Computed values

PBE+U run on Be4EuZn4Al4 (C2/m, monoclinic) finished: magnetic moment per atom = 0.00 μB per atom
AM05 run on SbTe3 (R3m, rhombohedral) finished: formation enthalpy = 0.05 eV/atom
rev-vdW-DF2 run on SnPbO2 (Cmc21, orthorhombic), (001) biaxial strain, ε = +3% finished: E_strain = 8.615 meV per atom, half-trace of the in-plane stress tensor (compression negative) = 2.564 GPa
MACE-MPA-0 (machine-learned potential) run on ScPb2NbO6 (P4/mmm, tetragonal) finished: formation enthalpy = -2.37 eV/atom
LDA run on Ga2Al3BN6 (Cm, monoclinic) finished: calculated band gap Eg = 3.28 eV
RPBE run on GeSi3 (P3m1, trigonal), (0001) biaxial strain, ε = +1.2% finished: cell volume per atom = 22.1 Å^3/atom
GFN1-xTB (tight binding) run on alpha-Si3N4 (P31c), -2.25% biaxial strain in the (0001) plane finished: cell volume per atom = 11.1 Å^3/atom [lab value: unstrained Si3N4 (P31c): volume = 10.49 Å³/atom (diffraction)]
optB86b-vdW run on PtPdNi2Si4 (Pm, monoclinic) finished: calculated band gap Eg = 0.00 eV
revPBE run on A15 trivanadium silicide (Pm-3n, cubic), (001) biaxial strain, ε = +3% finished: density of electronic states g(E) within roughly 0.2 eV on either side of the Fermi level = 1.246 states/eV per atom
PBEsol run on GeFe2O4 (Fd-3m), no spin finished: cell volume per atom = 9.8 Å^3/atom [lab value: GeFe2O4 (Fd-3m): volume = 10.63 Å³/atom (diffraction)]
PBE0@PBE run on HfSnSi2O8 (Cmmm, orthorhombic) finished: calculated band gap Eg = 5.47 eV
PBEsol run on Al2PAs (R3m, rhombohedral), (0001) biaxial strain, ε = +2% finished: cell volume per atom = 22.3 Å^3/atom
r²SCAN run on zirconia (Pbca, orthorhombic) finished: cell volume per atom = 13.4 Å^3/atom [lab value: ZrO2 (P21/c): volume = 11.74 Å³/atom (diffraction)]
PBEsol run on Mg3Zn5O8 (Pm, monoclinic) finished: formation enthalpy = -2.07 eV/atom
PBE run on WMoS4, two-dimensional structure, biaxial in-plane strain ε = +1% finished: average nearest-neighbor distance = 2.421 angstrom, thickness d from the bottommost to the topmost atom = 3.114 angstrom, shortest S nearest-neighbour distance = 2.417 angstrom, first-shell S bond distance (max.) = 2.430 angstrom
SevenNet-l3i5 (machine-learned potential) run on TiAl2NbCo8 (P3m1, trigonal) (remark: without LO-TO splitting) finished: highest phonon wavenumber at q = 0 (without LO–TO splitting) = 357 cm-1
PET-OMAD-S (machine-learned potential) run on Ti4MoAl3 (Cm), -3% biaxial strain in the (100) plane finished: E_strain = 19.99 meV per atom, half-trace of the in-plane stress tensor (compression negative) = -6.819 GPa
r²SCAN run on PtNiSi2 (P4mm, tetragonal), uniaxial strain ε = +1% along [100] finished: cell volume per atom = 13.1 Å^3/atom
PBE run on Y2O2Te (I4/mmm) (remark: without LO-TO splitting) finished: highest phonon wavenumber at q = 0 (without LO–TO splitting) = 500 cm-1
LDA run on ZnHgS2 (P3m1, trigonal) finished: electron effective mass m* = 0.07 m₀
PBE run on ZnCd3O4 (P-43m), +1.5% uniaxial strain along [001] finished: E_strain = 0.298 meV per atom, tension-positive uniaxial stress = 0.464 GPa
PBEsol run on Ge15Si (Pm, monoclinic), uniaxial strain ε = -4.5% along [010] finished: E_strain = 18.53 meV per atom, tension-positive uniaxial stress = -5.782 GPa
AM05 run on Ba3N (P63/mcm, hexagonal) finished: formation enthalpy = -0.46 eV/atom
HSE06 run on lead bromide (Pnma, orthorhombic), with the lattice vectors of PbCl2 finished: calculated band gap Eg = 3.86 eV
optB86b-vdW run on TaW2MoS8 (Pmm2, orthorhombic) finished: density of electronic states g(E) within roughly 0.4 eV on either side of the Fermi level = 0.222 states/eV per atom
SevenNet-0 (machine-learned potential) run on Mg3Co5O8 (Pm, monoclinic) (remark: not the ground state; without LO-TO splitting) finished: highest phonon wavenumber at q = 0 (without LO–TO splitting) = 514 cm-1
PBE run on MnFeNi6 (P4/mmm, tetragonal), uniaxial strain ε = -0.8% along [001] finished: average lateral strain = 0.292 %
r²SCAN+D3(BJ) run on SbAsF6 (Pm, monoclinic), +5.4% shear deformation between [100] and [010] finished: calculated Eg (direct) = 5.493 eV
PBE run on KAgSiF6 (F-43m, cubic) finished: cell volume per atom = 16.3 Å^3/atom
PBE run on Cs3CoBr5 (I4/mcm, tetragonal), (001) biaxial strain, ε = +1% (remark: doubtful) finished: calculated band gap Eg = 0.84 eV
RPBE run on WSSe, two-dimensional structure, +1% in-plane uniaxial strain perpendicular to the shortest lattice vector finished: electron effective mass m* = 0.38 m₀
LDA run on PbZnSSe (P3m1, trigonal) finished: calculated Eg (direct) = 1.235 eV